crystal & symmetry & case & functional & remark & ΔE_f [eV atom⁻¹] & experimental value \\
\hline
Zr2VN3 & P-3m1, trigonal & - & DFT (PBEsol) & doubtful & -1.65 & - \\
TiKSSe & Pmm2, orthorhombic & - & PET-OMat-S (machine-learned potential) & - & -1.07 & - \\
CuCo5 & P-6m2, hexagonal & - & DFT (PBEsol) & doubtful: it includes the strain energy of another functional's geometry & 0.05 & - \\
beta-gallium sesquioxide & - & - & DFT (PBE) & doubtful: it includes the strain energy of another functional's geometry & -1.79 & formation enthalpy -1089 kJ/mol, or -2.258 eV/atom (298 K, Kubaschewski thermochemical tables) \\
Ta2GeSi3 & Amm2 & - & DFT (PBEsol) & - & -0.43 & - \\
Fe3NiN & Pm-3m, cubic & - & DFT (PBEsol) & - & -0.08 & - \\
Ta2Pb3O8 & C2, monoclinic & - & BLYP & doubtful: it includes the strain energy of another functional's geometry & -2.09 & - \\
In2YN3 & P-3m1, trigonal & - & DFT (LDA) & doubtful: it includes the strain energy of another functional's geometry & -0.73 & - \\
MnHf3 & P4/mmm, tetragonal & - & PET-OMat-S (machine-learned potential) & - & -0.05 & - \\
ScGaYN3 & Cm, monoclinic & - & PET-OMAD-S (machine-learned potential) & - & -1.31 & - \\
Co3Mo3Ta2 & Amm2, orthorhombic & - & DFT (PBEsol) & doubtful: it includes the strain energy of another functional's geometry & 0.15 & - \\
double perovskite InAgCs2F6 & - & - & DFT (r2SCAN) & - & -2.64 & - \\
Sn3Ge3Pb4 & Imm2, orthorhombic & - & LAK & - & 0.13 & - \\
1T-TiSSe & - & - & DFT (LDA) & doubtful: it includes the strain energy of another functional's geometry & -1.31 & - \\
GdLi3Cl6 & C2/c, monoclinic & - & PBE+U & - & -2.37 & - \\
In4Se3S & P3m1, trigonal & - & r2SCAN+D3(BJ) & - & -0.68 & - \\
Co3RuSi8 & C2/m, monoclinic & - & DFT (PBEsol) & doubtful: it includes the strain energy of another functional's geometry & -0.49 & - \\
SnGeSeS3 & P1, triclinic & - & DFT (PBEsol) & - & -0.32 & - \\
ZrAg & R-3m & - & PET-MAD-S 1.6 (machine-learned potential) & - & 0.16 & - \\
Al3TeSeS & - & sheet & DFT (LDA) & - & -0.60 & - \\
InIr4Fe3 & Pmmm, orthorhombic & - & DFT (PBEsol) & - & 0.13 & - \\
Al2GaP2N & Imm2, orthorhombic & - & vdW-DF & - & -0.65 & - \\
WNbSSe3 & P3m1, trigonal & - & PBE+D3(BJ) & - & -0.77 & - \\
NdCr4Al8 & I4/mmm & - & DFT (PBE) & - & -0.19 & - \\
MgGeSi2As4 & I-4, tetragonal & - & PET-OMat-S (machine-learned potential) & - & -0.05 & - \\
AgK5S3 & P-62m, hexagonal & - & DFT (PBEsol) & - & -0.82 & - \\
Sn2GeSiO8 & C2 & - & DFT (PBEsol) & doubtful: it includes the strain energy of another functional's geometry & -1.77 & - \\
K3Sb2Cl9 & P321 & - & PET-OMAD-S (machine-learned potential) & - & -1.39 & - \\
TiZr2N3 & P2/m, monoclinic & - & PET-OMat-S (machine-learned potential) & - & -1.76 & - \\
ZrSiC2 & P3m1, trigonal & - & PET-OMat-S+D3(BJ) (machine-learned potential) & - & -0.08 & - \\
Al12Ti2NbTa & Pmmm, orthorhombic & - & DFT (r2SCAN) & - & -0.43 & - \\
Ni3PtGeSi3 & Pm, monoclinic & - & DFT (PBEsol) & doubtful: it includes the strain energy of another functional's geometry & -0.53 & - \\